Computed values

In the lab, unstrained ZnTe (F-43m) shows a band gap of 2.26 eV. When zinc telluride (F-43m, no. 216) (under biaxial strain of +1.6% in the (001) plane) is calculated with PBE+D3(BJ), the calculated minimum direct energy gap is 1.161 eV.
When Mn2PtNi (P4/mmm, no. 123) is calculated with RPBE (remark: not the ground state; doubtful: it relaxed to a cell whose proportions differ from the given one's by over 8%), the isotropic aggregate VP is 4.689 km s⁻¹, the polycrystalline transverse sound velocity is 2.461 km s⁻¹ and the Debye temperature derived from elastic moduli is 336.9 K.
When NbW2Mo (Cmm2, no. 35) (under biaxial strain of -3% in the (010) plane) is calculated with DFT-PBE, the calculated bandgap energy is 0.00 eV.
We ran GLLB-SC on TlBiBr4 (Cmmm, no. 65) and found that its directional harmonic mean hole mass ⟨1/mh*⟩⁻¹ is 0.560 m_e.
When MnAlPb (P4/nmm, no. 129) is calculated with SevenNet-l3i5 (machine-learned potential) (remark: without LO-TO splitting), the highest-frequency Γ mode without LO–TO splitting is 286 cm-1.
We ran DFT (r2SCAN) on PtNi3 (C2/m, no. 12) (ferromagnetic) and found that its near-Fermi-level density of states (DOS, window half-width ≈ 0.4 eV) is 0.907 states/eV per atom, its spin polarization near the Fermi level is -63.22 % and its largest on-site spin moment is 0.948 μB.
We ran optB88-vdW on Mg2AsI (R3m, no. 160) (remark: doubtful) and found that its directional harmonic mean hole mass ⟨1/mh*⟩⁻¹ is 0.359 m_e.
When tetragonal perovskite PTO is calculated with GW (G₀W₀@PBE), the calculated bandgap energy is 3.79 eV.
When Ta2AsP (Imm2, no. 44) ([010] axis strained uniaxially by +1%) is calculated with r2SCAN+rVV10, the near-Fermi-level density of states (DOS, window half-width ≈ 0.2 eV) is 0.129 states/eV per atom.
When unstrained CuScO2 (3-layer polytype, R-3m) is measured, the optical gap is 3.88 eV (powder, UV-vis absorption spectra). When copper scandium oxide (P6_3/mmc, no. 194) (in the CuInO2 lattice) is calculated with DFT (LDA), the calculated minimum direct energy gap is 2.353 eV.
When Na3LiBr4 (P-43m, no. 215) is calculated with DFT-PBEsol, the effective mass of electrons is 0.41 m_e.
When CsAuAgCl3 (Ama2, no. 40) is calculated with r2SCAN+D3(BJ), the calculated minimum direct energy gap is 2.392 eV.
When HfSi2O6 (C2, no. 5) is calculated with DFT-PBEsol, the average of the 4 shortest interatomic distances from the Hf site is 1.931 Å.
When FeTe (P4/nmm) is measured, the ordered moment is 2.3 μB (for Fe, approximate). When NiAs-type iron(II) telluride is calculated with PW91, the near-Fermi-level density of states (DOS, window half-width ≈ 0.2 eV) is 1.018 states/eV per atom, the mean Fermi velocity ⟨vF⟩ is 2.920 10⁵ m/s, the spin polarization near the Fermi level is -35.97 % and the largest on-site spin moment is 2.231 μB.
Experimentally, FeSe (P63/mmc) has a volume of 17.02 Å³/atom (diffraction). We ran CHGNet 0.3.0 (machine-learned potential) on FeSe (P63/mmc) and found that its cell volume per atom is 16.0 Å^3/atom.
We ran DFT (r2SCAN) on Pb8S2Se5Te (Pm, no. 6) (remark: doubtful) and found that its directional harmonic mean hole mass ⟨1/mh*⟩⁻¹ is 0.139 m_e.
We ran PBEsol+D3 on trigonal tellurium (P3_221, no. 154) ([11-20] axis strained uniaxially by +1.6%) and found that its lowest zone-center optical phonon frequency (negative if imaginary) is 76.83 cm-1.
When InGa3Al2N6 (P3m1, no. 156) is calculated with DFT (LDA) (remark: doubtful: it includes the strain energy of another functional's geometry), the E_f is -0.93 eV/atom.
We ran PBE+U on NaFeGaF6 (P321) and found that its cell volume per atom is 12.8 Å^3/atom.
We ran DFT-PBEsol on ThCr2Si2-type SrPd2Sb2 (I4/mmm) (-0.75% biaxial strain in the (001) plane) and found that its near-Fermi-level density of states (DOS, window half-width ≈ 0.2 eV) is 0.375 states/eV per atom, its strain energy is 0.874 meV per atom and its mean biaxial stress (tension positive) is -0.782 GPa.
When Mn6PbGeC2 (P4/mmm, no. 123) is calculated with DFT (r2SCAN) (remark: doubtful: the average over energy may be far from the value at the Fermi level itself, and can even change the other way), the near-Fermi-level density of states (DOS, window half-width ≈ 0.2 eV) is 0.668 states/eV per atom and the spin polarization near the Fermi level is -24.82 %.
We ran DFT (LDA) on TaWCo6 (P-6m2, no. 187) ([11-20] axis strained uniaxially by +2.4%) and found that its near-Fermi-level density of states (DOS, window half-width ≈ 0.2 eV) is 0.985 states/eV per atom.
When Bi2RuFeO6 (R3, no. 146) (under biaxial strain of -0.8% in the (0001) plane) is calculated with DFT-PBE, the near-Fermi-level density of states (DOS, window half-width ≈ 0.2 eV) is 0.722 states/eV per atom, the spin polarization near the Fermi level is 30.35 %, the largest on-site spin moment is 3.679 μB, the strain energy is 1.151 meV per atom and the mean biaxial stress (tension positive) is -1.748 GPa.
When collapsed tetragonal Ca122 (I4/mmm, no. 139) is calculated with RPBE, the near-Fermi-level density of states (DOS, window half-width ≈ 0.2 eV) is 0.485 states/eV per atom.
We ran rSCAN on ScGaSb2 (P3m1) (remark: doubtful: it includes the strain energy of another functional's geometry) and found that its E_f is -0.41 eV/atom.
We ran DFT-PBE on GaAl2As3 (P3m1) and found that its compression modulus is 65 GPa.
We ran rigid-ion Morse (force field) on MgZnO2 (P3m1, no. 156) (under biaxial strain of +0.5% in the (0001) plane) and found that its cell volume per atom is 11.9 Å^3/atom.
When PbCdTe2 (Imma, no. 74) is calculated with DFT-PBEsol, the configurational energy (R-3m ordering taken as zero) is 10.67 meV per atom.
When MnFeCo2Ni4 (Pmm2, no. 25) ([001] axis strained uniaxially by +1%) is calculated with PET-OMat-S (machine-learned potential), the strain energy is 0.443 meV per atom and the axial stress under uniaxial loading (tensile positive) is 1.289 GPa.
When Ti4Si3Ge (P2/m) is calculated with DFT-PBEsol, the cell volume per atom is 14.6 Å^3/atom.
We ran GLLB-SC on sodium hexafluoroarsenate (Fm-3m, no. 225) (remark: doubtful: the pseudopotential, basis or grid may have caused an error) and found that its directional harmonic mean hole mass ⟨1/mh*⟩⁻¹ is 8.957 m_e.
Experiment gives ZnSb (Pbca) a volume of 24.41 Å³/atom (diffraction). When CdSb-type zinc monoantimonide is calculated with SevenNet-0 (machine-learned potential), the cell volume per atom is 25.3 Å^3/atom.